Calculated properties

Within r²SCAN, Pt3Sb2 (P-3m1) is found to have an E_f of -0.30 eV/atom. In3O4 (Fd-3m) was studied in r²SCAN, where its E_f equals -1.65 eV/atom. LaRh5P2 (Immm, orthorhombic) was studied in r²SCAN, where its E_f equals -0.93 eV/atom. As measured, MgNi2 (P63/mmc) has a formation enthalpy of -55.26 kJ/mol (calorimetry). Within r²SCAN, MgNi2 (Fd-3m, cubic) is found to have an E_f of -0.16 eV/atom. Within r²SCAN, Y3MgNi8 (R3m, rhombohedral) is found to have an E_f of -0.35 eV/atom. Within r²SCAN, Co4InAs3 (Imm2, orthorhombic) is found to have an E_f of -0.13 eV/atom. Within r²SCAN+U, weberite Na2CuGaF7 is found to have an E_f of -2.70 eV/atom. Within r²SCAN, Co2TiIn (Fm-3m) is found to have an E_f of -0.27 eV/atom. BaAuInSn2 (Imm2, orthorhombic) was studied in r²SCAN, where its E_f equals -0.59 eV/atom. MgHfPtGa (F-43m, cubic) was studied in r²SCAN, where its E_f equals -0.71 eV/atom. SrF3 (Cmcm, orthorhombic) was studied in r²SCAN, where its E_f equals -3.13 eV/atom. Within r²SCAN, Ag2SnF7 (C2/c, monoclinic) is found to have an E_f of -1.97 eV/atom. Ag2AuBi (P4/mmm, tetragonal) was studied in r²SCAN, where its E_f equals 0.08 eV/atom. Within r²SCAN, SrYZn10 (Pmmm, orthorhombic) is found to have an E_f of -0.29 eV/atom. Within r²SCAN, Cu2CdCl4 (P-42m) is found to have an E_f of -0.87 eV/atom. BaCu3F9 (Amm2, orthorhombic) was studied in r²SCAN, where its E_f equals -2.28 eV/atom. CsCrNpS4 (P-1, triclinic) was studied in r²SCAN+rVV10, where its E_f equals -1.46 eV/atom. CoIr4 (R-3m) was studied in r²SCAN, where its E_f equals 0.03 eV/atom. Within r²SCAN, YSc3Al8 (R3m) is found to have an E_f of -0.54 eV/atom. Within r²SCAN, HfTi5Ru6 (Immm) is found to have an E_f of -0.82 eV/atom. Ca5Sb4 (Cmce, orthorhombic) was studied in r²SCAN+rVV10, where its E_f equals -1.19 eV/atom. Within r²SCAN+rVV10, Sr2ScAlTe5 (Cmc21, orthorhombic) is found to have an E_f of -1.46 eV/atom. Within r²SCAN, KPbF3 (P213) is found to have an E_f of -2.67 eV/atom. Within r²SCAN, Co3InC (Pm-3m, cubic) is found to have an E_f of 0.10 eV/atom.